First-principles data

Mg$_3$Zr$_2$O$_7$ (No. 36) / r2SCAN / m$_e$*: 2.71 m_0
Ga2AlP2Sb (Imm2), -2.25% biaxial strain in the (001) plane / revPBE (remark: doubtful) / m$_e$*: 0.34 m_0
Sr2HfSnO6 (I4/m) / LDA / m$_e$*: 0.39 m_0
Ba$_2$CaWS$_6$ (No. 87) / PBEsol (remark: doubtful: the gap is so narrow that the bands may be inverted) / m$_e$*: 0.38 m_0
scandium orthotantalate (ScTaO$_4$) (No. 14), lattice fixed to that of YTaO$_4$ / AM05 / m$_e$*: 0.68 m_0
defect chalcopyrite cadmium selenogallate, ε$_{biax}$ = -2% in the (001) plane / rSCAN / m$_e$*: 0.16 m_0; vs lab value: unstrained CdGa2Se4 (I-4): electron mass 0.14 m_e (single crystal, 13 K, analysis of measured exciton spectra)
Rb2CaH2Cl2 (P4/mmm), on the lattice of K2CaH2Cl2 / r²SCAN+D3(BJ) / m$_e$*: 0.88 m_0
CsKSnCl$_6$ (No. 216), ε_[001] = -0.8%, uniaxial / PBE / m$_e$*: 0.60 m_0
SnSiC2 (P63mc), +1.5% shear strain between [1-100] and [0001] / LDA (remark: doubtful) / m$_e$*: 0.32 m_0
SnSi$_4$C$_5$ (No. 156) / optB88-vdW / m$_e$*: 0.37 m_0
HfZr2TiO8 (Cmm2), -4.5% biaxial strain in the (001) plane, other dimensions held / PBEsol (remark: doubtful) / m$_e$*: 1.20 m_0
MgCdZn$_2$S$_4$ (No. 156) / PBE / m$_e$*: 0.18 m_0